Calculated properties

Crystal & Space group & Method & Result & observed \\
\hline
Ca4Al6WO16 & I-43m & vdW-DF2 & rigidity modulus μ of the isotropic aggregate 34.6 GPa; polycrystalline Young's modulus E 90.8 GPa; ν$_{iso}$ 0.313; elastic stiffness coefficient c$_{11}$ 106 GPa; elastic stiffness coefficient c$_{12}$ 68.0 GPa; elastic stiffness coefficient c$_{13}$ 68.0 GPa & - \\
Cs2AgBiCl6 double perovskite & Fm-3m & PBE+D3 & rigidity modulus μ of the isotropic aggregate 9.58 GPa; polycrystalline Young's modulus E 25.7 GPa; ν$_{iso}$ 0.342; elastic stiffness coefficient c$_{11}$ 43.6 GPa; elastic stiffness coefficient c$_{12}$ 18.9 GPa; elastic stiffness coefficient c$_{13}$ 18.9 GPa & C11 = 42.8 GPa (single crystal, 293 K, Brillouin light scattering), C12 = 21.2 GPa (single crystal, 293 K, Brillouin light scattering) \\
RhAs$_3$ & Im-3, no. 204 & LAK & rigidity modulus μ of the isotropic aggregate 75.5 GPa; polycrystalline Young's modulus E 183 GPa; ν$_{iso}$ 0.214; elastic stiffness coefficient c$_{11}$ 210 GPa; elastic stiffness coefficient c$_{12}$ 54.8 GPa; elastic stiffness coefficient c$_{13}$ 54.8 GPa & - \\
Y3Ga5O12 & Ia-3d & DFT-r2SCAN & rigidity modulus μ of the isotropic aggregate 90.0 GPa; polycrystalline Young's modulus E 231 GPa; ν$_{iso}$ 0.281; elastic stiffness coefficient c$_{11}$ 288 GPa; elastic stiffness coefficient c$_{12}$ 119 GPa; elastic stiffness coefficient c$_{13}$ 119 GPa & shear modulus = 92 GPa (garnet, single crystal, average from measured elastic constants, Brillouin scattering), Young's modulus = 235 GPa (garnet, single crystal, average from measured elastic constants, Brillouin scattering), Poisson's ratio = 0.28 (garnet, single crystal, average from measured elastic constants, Brillouin scattering), C11 = 290.3 GPa (garnet, single crystal, 300 K), C12 = 117.3 GPa (garnet, single crystal, 300 K) \\
cubic perovskite KNbO$_3$ & - & HSEsol & rigidity modulus μ of the isotropic aggregate 134 GPa; polycrystalline Young's modulus E 332 GPa; ν$_{iso}$ 0.240; elastic stiffness coefficient c$_{11}$ 463 GPa; elastic stiffness coefficient c$_{12}$ 87.4 GPa; elastic stiffness coefficient c$_{13}$ 87.4 GPa & C11 = 255 GPa (cubic perovskite), C12 = 80 GPa (cubic perovskite) \\
rock-salt SnTe & Fm-3m & AM05 & rigidity modulus μ of the isotropic aggregate 30.5 GPa; polycrystalline Young's modulus E 74.6 GPa; ν$_{iso}$ 0.224; elastic stiffness coefficient c$_{11}$ 132 GPa; elastic stiffness coefficient c$_{12}$ 1.3 GPa; elastic stiffness coefficient c$_{13}$ 1.3 GPa & shear modulus = 20.8 GPa (isotropic average of measured elastic constants), Young's modulus = 51.2 GPa (ultrasonic pulse echo), Poisson's ratio = 0.3 (ultrasonic pulse echo), C11 = 112.5 GPa (298 K), C12 = 2.1 GPa (298 K) \\
θ-CuAl$_2$ & I4/mcm, no. 140 & optB86b-vdW & rigidity modulus μ of the isotropic aggregate 39.8 GPa; polycrystalline Young's modulus E 106 GPa; ν$_{iso}$ 0.326; elastic stiffness coefficient c$_{11}$ 179 GPa; elastic stiffness coefficient c$_{12}$ 65.2 GPa; elastic stiffness coefficient c$_{13}$ 57.6 GPa & shear modulus = 41.4 GPa (4.2 K, ultrasonic pulse-echo), Young's modulus = 105 GPa (body-centred tetragonal), Poisson's ratio = 0.34 (4.2 K, ultrasonic pulse-echo) \\
CsCl-type CsI & Pm-3m & LAK & rigidity modulus μ of the isotropic aggregate 8.05 GPa; polycrystalline Young's modulus E 20.5 GPa; ν$_{iso}$ 0.271; elastic stiffness coefficient c$_{11}$ 27.1 GPa; elastic stiffness coefficient c$_{12}$ 8.8 GPa; elastic stiffness coefficient c$_{13}$ 8.8 GPa & shear modulus = 7.3 GPa (CsCl type), Young's modulus = 18 GPa (cubic, polycrystal, 293 K), Poisson's ratio = 0.26 (CsCl type), C11 = 24.46 GPa (CsCl type, single crystal, 298 K, adiabatic), C12 = 6.61 GPa (CsCl type, single crystal, 298 K, adiabatic) \\
AlB2-type ZrB$_2$ & - & vdW-DF3-opt2 & rigidity modulus μ of the isotropic aggregate 234 GPa; polycrystalline Young's modulus E 532 GPa; ν$_{iso}$ 0.137; elastic stiffness coefficient c$_{11}$ 568 GPa; elastic stiffness coefficient c$_{12}$ 59.3 GPa; elastic stiffness coefficient c$_{13}$ 128 GPa & shear modulus = 231.7 GPa (single crystal, 300 K, rectangular parallelepiped resonance), Young's modulus = 503 GPa (hexagonal), Poisson's ratio = 0.11 (polycrystal), C11 = 567.8 GPa (single crystal, 300 K), C12 = 57 GPa (hexagonal), C13 = 121 GPa (hexagonal) \\
Cs2KMnF6 & Fm-3m & B3LYP & rigidity modulus μ of the isotropic aggregate 16.4 GPa; polycrystalline Young's modulus E 42.2 GPa; ν$_{iso}$ 0.284 & - \\
C15 ZrMo$_2$ & - & BLYP & rigidity modulus μ of the isotropic aggregate 46.0 GPa; polycrystalline Young's modulus E 127 GPa; ν$_{iso}$ 0.378; elastic stiffness coefficient c$_{11}$ 224 GPa; elastic stiffness coefficient c$_{12}$ 148 GPa; elastic stiffness coefficient c$_{13}$ 148 GPa & shear modulus = 66.1 GPa (longitudinal and transverse sound velocities) \\
fluorite CaF$_2$ & - & MS2 & rigidity modulus μ of the isotropic aggregate 42.9 GPa; polycrystalline Young's modulus E 110 GPa; ν$_{iso}$ 0.287; elastic stiffness coefficient c$_{11}$ 166 GPa; elastic stiffness coefficient c$_{12}$ 46.5 GPa; elastic stiffness coefficient c$_{13}$ 46.5 GPa & shear modulus = 42.74 GPa (fluorite, 298 K, Hill average of single-crystal constants, pulse ultrasonic), Young's modulus = 108 GPa (cubic, polycrystal, 293 K), Poisson's ratio = 0.29 (fluorite, isotropic polycrystal average), C11 = 166 GPa (cubic, single crystal, 298 K), C12 = 46 GPa (cubic, single crystal, 298 K) \\
karrooite (MgTi2O5) & Cmcm & DFT-r2SCAN & rigidity modulus μ of the isotropic aggregate 79.9 GPa; polycrystalline Young's modulus E 209 GPa; elastic stiffness coefficient c$_{13}$ 113 GPa; elastic stiffness coefficient c$_{33}$ 271 GPa; elastic stiffness coefficient c$_{44}$ 82.9 GPa; elastic stiffness coefficient c$_{66}$ 56.0 GPa & Young's modulus = 250 GPa (298 K) \\
hcp Hf & - & r²SCANh & rigidity modulus μ of the isotropic aggregate 70.2 GPa; polycrystalline Young's modulus E 174 GPa; ν$_{iso}$ 0.241; elastic stiffness coefficient c$_{11}$ 204 GPa; elastic stiffness coefficient c$_{12}$ 68.9 GPa; elastic stiffness coefficient c$_{13}$ 62.9 GPa & shear modulus = 56 GPa (hcp, polycrystal, 298 K), Young's modulus = 138 GPa (hcp, 294 K), Poisson's ratio = 0.26 (hcp, 298 K), C11 = 188.1 GPa (hexagonal, single crystal, 298 K), C12 = 77.2 GPa (hcp, single crystal, 298 K, contains 4.1 mass% Zr), C13 = 66 GPa (hcp, single crystal, 173 K, contains 4.1 mass% Zr) \\
FeSiO$_3$ orthopyroxene & - & DFT-HSE06 & rigidity modulus μ of the isotropic aggregate 50.5 GPa; polycrystalline Young's modulus E 124 GPa; ν$_{iso}$ 0.226; elastic stiffness coefficient c$_{11}$ 131 GPa; elastic stiffness coefficient c$_{12}$ 44.7 GPa; elastic stiffness coefficient c$_{13}$ 24.9 GPa & shear modulus = 52 GPa (ferrosilite, 298 K, Voigt-Reuss-Hill average), Poisson's ratio = 0.28 (295 K, Voigt-Reuss-Hill average of measured elastic constants) \\
cubic Laves phase NbCr$_2$ & - & r²SCAN+rVV10 & rigidity modulus μ of the isotropic aggregate 65.1 GPa; polycrystalline Young's modulus E 180 GPa; ν$_{iso}$ 0.379; elastic stiffness coefficient c$_{11}$ 317 GPa; elastic stiffness coefficient c$_{12}$ 213 GPa; elastic stiffness coefficient c$_{13}$ 213 GPa & shear modulus = 79.6 GPa (experiment quoted from Chu et al. 1995), Young's modulus = 220 GPa (Laves, 298 K, approximate value), Poisson's ratio = 0.34 (experiment quoted from Chu et al. 1995) \\